Lattice constant c: calculated and measured

### Rb3PdF5 (P4/mbm)
| source | value | notes |
|---|---|---|
| experiment | 6.497 Å | Rb3PdF5 type |
| r2SCAN | 6.42 Å | calculated |

### β-ZrNCl
| source | value | notes |
|---|---|---|
| experiment | 27.672 Å | single crystal, single-crystal X-ray diffraction |
| experiment | 27.672 Å | diffraction |
| PBE+D3(BJ) | 27.53 Å | calculated |
| r2SCAN+D3(BJ) | 27.56 Å | calculated |

### RbSmS2 (R-3m)
| source | value | notes |
|---|---|---|
| experiment | 22.86 Å | α-NaFeO2 type, X-ray diffraction |
| experiment | 22.88 Å | - |
| PBEsol | 22.5 Å | calculated |

### La2O3 (P-3m1)
| source | value | notes |
|---|---|---|
| experiment | 6.139 Å | powder X-ray diffraction |
| experiment | 6.13 Å | hexagonal |
| experiment | 6.14 Å | D5_2 type |
| LDA | 5.95 Å | calculated |